Simulation summary

Within PBE0@PBE, the (11-20) surface plane of Mg2PBr [R3m] (film thickness 4.2 Å) is found to have a calculated Eg of 3.25 eV.

Within DFT-PBEsol, the (100) surface plane of PdAg3 [I4/mmm] (film thickness 6.2 Å) is found to have a calculated Eg of 0.00 eV.

Within r²SCAN+rVV10, ordered Sn0.5Si0.5O2 [Cmmm] is found to have a calculated Eg of 2.83 eV.

Experiment gives bulk GaSb (sphalerite, F-43m) a band gap of 0.72 eV. Within HSE06@PBE, the (110) surface plane of GaSb (film thickness 12.8 Å) is found to have a calculated Eg of 0.96 eV.

Within HSE06@PBE, KLi4TaO5 [P-1] is found to have a calculated Eg of 6.74 eV.

Within DFT-HSE06, the (11-20) surface plane of Be3ZnS2Te2 [R3m] (film thickness 9.6 Å) is found to have a calculated Eg of 2.59 eV.

Within DFT (LDA), the (001) surface plane of Pt2Mo-type VNi2 [Immm] (film thickness 7.5 Å) is found to have a calculated Eg of 0.00 eV.

When Si0.5Ge0.5 (alloy, amorphous) is measured, the optical gap is 1.43 eV (film, hydrogenated a-Si,Ge:H, about 50 at.% Ge, magnetron sputtered, Tauc plot). ordered Si0.5Ge0.5 [I-4m2] was studied in DFT-HSE06, where its calculated Eg equals 1.06 eV.

The (100) surface of KZnBi [P4/nmm] (11.8 Å film) was studied in DFT-PBEsol, where its calculated Eg equals 0.00 eV.

As measured, bulk Rb2SnCl6 (Fm-3m) has an optical gap of 4.42 eV (powder, diffuse reflectance). The (111) surface plane of vacancy-ordered double perovskite Rb2SnCl6 (film thickness 5.8 Å) was studied in PBE0@PBE, where its calculated Eg equals 5.06 eV.

Within rev-vdW-DF2, fluorite-type CoSi2 [Fm-3m] is found to have a calculated Eg of 0.00 eV.

In experiments on Al2O3 (R-3c), the band gap is 8.7 eV (α, single crystal). α-Al2O3 [R-3c] was studied in HSE03, where its calculated Eg equals 7.73 eV.

An atomically thin sheet of BiInSb2Te6 [Cm] (1 layer thick) was studied in PBE+D3(BJ), where its calculated Eg equals 0.34 eV.

In the lab, bulk CdSb (Pbca) shows a band gap of 0.45 eV (298 K). The (001) surface plane of CdSb [Pbca] (film thickness 4.3 Å) was studied in revPBE, where its calculated Eg equals 1.01 eV.

ZnZr2NiIn [Cmmm] was studied in WC, where its calculated Eg equals 0.00 eV.

Within DFT (LDA), In2SnSiO7 [Cm] is found to have a calculated Eg of 1.95 eV.